First-principles data

GGA-PBE gives As2Nb (space group C2/m, monoclinic) a smallest interatomic separation of 2.481 angstrom.
GGA-PBE predicts that a neutral C-on-N antisite in HfNbCN (space group R3m) (28-atom cell, from the pure elements) has a ΔEf of 1.17 eV.
GGA-PBE predicts that an ordered InP0.5As0.5(11-20) slab (space group P3m1, trigonal) (6.4 Å film) has an E_surf of 0.47 J m-2.
PBEsol+D3 gives ordered GaTe0.5Se0.5 (space group R3m, rhombohedral) a calculated smallest direct gap of 0.242 eV. Experimentally, GaTe0.5Se0.5 (alloy, monoclinic, C2/m) has a band gap of 1.8 eV (nanostructure, photoluminescence).
LDA gives AlGaN6Sc4 (space group C2/m, monoclinic) (remark: doubtful: it includes the strain energy of another functional's geometry) an enthalpy of mixing ΔH_mix from the Immm end members Sc2AlN3 and Sc2GaN3 of -1.162 meV per atom.
GGA-PBEsol gives an AlHf3N(110) slab (space group Cmcm, orthorhombic) (6.3 Å film) a N(E) within ~0.2 eV of EF of 0.988 states/eV per atom.
LDA gives AlIn3N6Sc2 (space group C2/m, monoclinic) an average distance d_avg from In to the 6 nearest atoms of 2.289 angstrom.
LDA predicts that a (001) thin film of NiSi (about 11 Å thick, with Al for the outermost Si) has a WF of 3.98 eV.
PBE+D3(BJ) predicts that a sheet of InSb3Se2Te4 (space group Pm) (2 layers) has a cleavage energy Ecl of 0.50 J m-2.
GGA-PBEsol predicts that a neutral Al vacancy in Ti6AlSiC4 (space group P-6m2) (48-atom cell) has a N(E) within ~0.4 eV of EF of 0.399 states/eV per atom.
GGA-PBEsol predicts that a chalcopyrite GaLiSe2(110) slab (6.2 Å film) has an EA of 3.59 eV.
GGA-PBEsol gives a Ga substitutional on Al (site 5 of 5) in ordered W0.5Mo0.5Al5 (space group P312, trigonal) (1 in 30) a substitution energy of 0.20 eV.